Calculated properties

According to GGA-PBEsol, RhCoNb6 [Pm-3] has a volume per atom of 16.2 Å³ per atom. At the r²SCAN level, SnGe5Si5C [Cm] shows a volume per atom of 20.5 Å³ per atom. According to PET-OMat-S (machine-learned potential), Cd4Hg6Se4TeS5 [Pm] has a volume per atom of 29.1 Å³ per atom. According to GFN1-xTB (tight binding), 1T-platinum(IV) sulfide has a volume per atom of 16.1 Å³ per atom. Experimentally, it has a volume of 18.26 Å³/atom (diffraction). At the SevenNet-l3i5+D3(BJ) (machine-learned potential) level, ZrSOI2 [P-1] shows a volume per atom of 27.6 Å³ per atom. At the r²SCAN level, Al2Pt2Co10WNb [Imm2] shows a volume per atom of 12.3 Å³ per atom. According to GGA-PBEsol, Zn2MgCaSe4 [Amm2] has a volume per atom of 27.4 Å³ per atom. According to r²SCAN, Ni5Co2Mn [Fmm2] has a volume per atom of 11.0 Å³ per atom. At the PET-OMat-S (machine-learned potential) level, K5AuCl4 [C2/m] shows a volume per atom of 33.9 Å³ per atom. At the MACE-MPA-0 (machine-learned potential) level, AlAg [P4/mmm] shows a volume per atom of 16.9 Å³ per atom. As measured, AlAg (R-3m) has a volume of 17.18 Å³/atom (diffraction). At the r²SCAN+D4 level, CuAgS6 [C2/m] shows a volume per atom of 21.1 Å³ per atom. According to HSE, NaZn2GaO4 [I-42m] has a volume per atom of 12.4 Å³ per atom. According to r²SCAN, Ir5V [Cmmm] has a volume per atom of 14.0 Å³ per atom. According to GGA-PBEsol, ScAuGa [P63/mmc] has a volume per atom of 17.7 Å³ per atom. According to r²SCAN, Al2Zn2Fe3Mn [Fmmm] has a volume per atom of 12.9 Å³ per atom. At the GGA-PBEsol level, Nb5Mo [P4/mmm] shows a volume per atom of 17.1 Å³ per atom. According to SevenNet-l3i5 (machine-learned potential), Mo2TiZr2HfO12 [P1] has a volume per atom of 11.4 Å³ per atom. At the HSE level, Ti6Ge2Pt [P-62m] shows a volume per atom of 16.2 Å³ per atom. At the GGA-PBEsol level, Pd6NbSb [P4/mmm] shows a volume per atom of 15.4 Å³ per atom. At the r²SCAN level, AlGaPt2Sr [I-4m2] shows a volume per atom of 19.9 Å³ per atom. At the PET-MAD-S 1.6 (machine-learned potential) level, Tl2GeF6 [Fm-3m] shows a volume per atom of 17.3 Å³ per atom. According to GGA-PBEsol, CoLa2Sr2Te2O12 [R-3] (remark: doubtful: two programs disagree under PBEsol) has a volume per atom of 12.9 Å³ per atom. At the r²SCAN level, Pt2Fe2Zr4SbAs3 [C2] shows a volume per atom of 18.6 Å³ per atom. At the r²SCAN+rVV10 level, SrBaO2 [P4/mmm] shows a volume per atom of 19.1 Å³ per atom.